We ran DFT (PBE) on monoclinic triiron tetraselenide (spins antiparallel between neighbouring (010) planes) and found that its volume per atom is 16.5 Å³/atom. As measured, Fe3Se4 (C2/m) has a volume of 17.70 Å³/atom (diffraction).

When FeSi-type cobalt monosilicide is calculated with PW91, the volume per atom is 10.9 Å³/atom.

We ran DFT (PBE) on Ca2HfO6Sn [Amm2, #38] (remark: doubtful) and found that its hole effective mass (harmonic mean over directions) is 1.660 m0.

We ran r2SCAN meta-GGA on Cs2F6HgMn [I4/mmm, #139] and found that its calculated gap between occupied and unoccupied bands at the sampled k-points (may overestimate the band gap, reported as 0 below 0.1 eV) is 0.73 eV.

When CrS4V [P2/m, #10] is calculated with optB88-vdW, the density of electronic states g(E) within roughly 0.4 eV on either side of the Fermi level is 0.520 states/eV per atom and the largest atomic spin magnetic moment is 1.889 Bohr magnetons.

We ran DFT (PBEsol) on AuInNiZr2 [Cmmm, #65] and found that its E_form is -0.57 eV per atom.

When a sheet of WMoSe4 (+0.75% uniaxial strain in its plane, at right angles to a shortest lattice vector) is calculated with MACE-MPA-0 (machine-learned potential), the strain energy per atom is 0.597 meV per atom and the in-plane uniaxial stress (+ tensile, − compressive) is 0.795 N/m.

When wurtzite gallium antimonide (input structure: wurtzite (B4)) is calculated with r2SCAN meta-GGA, the energy per atom referenced to the Pm-3m structure is -488.7 meV per atom.

We ran DFT (PBEsol) on MnP-type NiSi [Pnma] (remark: doubtful: the k-mesh, or the interpolation on it, may be too coarse) and found that its density of electronic states g(E) within roughly 0.2 eV on either side of the Fermi level is 0.267 states/eV per atom.

We ran GLLB-SC on AuCu2I3 [P3m1, #156] (uniaxial [11-20] strain of -1.2%) and found that its hole effective mass (harmonic mean over directions) is 0.457 m0.

When Na8IrPtO8 [P4/m] (+2.4% uniaxial strain along [110]) is calculated with PET-OMAD-S (machine-learned potential), the strain energy per atom is 1.842 meV per atom and the uniaxial stress (tension positive) is 1.677 GPa.

When AuBr6Cu5 [P3m1, #156] is calculated with DFT (PBE) (remark: doubtful: it includes the strain energy of another functional's geometry), the E_form is -0.24 eV per atom.

When BiSSbTe2 [R3m, #160] is calculated with PBEsol+D3(BJ), the E_form is -0.22 eV per atom.

We ran DFT (PBEsol) on Hf4N3 [I4/mmm, #139] and found that its lattice parameter along the a axis is 4.487 Å, its c-axis lattice parameter is 9.032 Å, its density ρ is 13.81 g/cm^3, its mean nearest-neighbour (NN) spacing is 2.208 Å, its smallest first-neighbour distance of hafnium is 2.160 Å and its largest Hf–ligand distance in the first coordination shell is 2.258 Å.

When zinc-blende tin telluride is calculated with AM05 (remark: doubtful: it includes the strain energy of another functional's geometry), the energy relative to the rock-salt phase is 298.1 meV per atom.

We ran DFT (PBE) on AuInSe [P4/mmm, #123] and found that its calculated band gap Eg is 0.00 eV.

We ran SevenNet-l3i5 (machine-learned potential) on MgCuP [Pnma] (-1% biaxial strain in the (100) plane) and found that its frequency of the lowest Γ-point optical mode (negative values denote imaginary frequencies) is 74.67 cm^-1.

When AsLi2O6Ta [P4/m, #83] is calculated with PET-OMAD-S (machine-learned potential), the volume per atom is 10.3 Å³/atom.

When body-centered cubic tin (pressure: 0.5 GPa) is calculated with MS2 (remark: doubtful), the ΔH relative to Pm-3m is -32.95 meV per atom.

When O10Ta3V [Pm, #6] is calculated with DFT (PBEsol), the calculated band gap Eg is 1.45 eV.

When MoB4 (molybdenum tetraboride) [Immm, #71] (+1% (001) biaxial strain) is calculated with DFT (PBEsol), the volume per atom is 8.5 Å³/atom.

When AlLi2Rh [F-43m, #216] (uniaxial [110] strain of +3.6%, laterally clamped) is calculated with r2SCAN meta-GGA, the density of electronic states g(E) within roughly 0.2 eV on either side of the Fermi level is 0.324 states/eV per atom, the average Fermi velocity is 7.959 10⁵ m/s and the uniaxial stress (tension positive) is 5.225 GPa.

When SiSbBr [P3m1] is calculated with WC, the calculated band gap Eg is 0.00 eV.

When ZrMoCN [P-3m1] (+3% biaxial strain in the (0001) plane) is calculated with DFT (PBEsol), the volume per atom is 11.7 Å³/atom.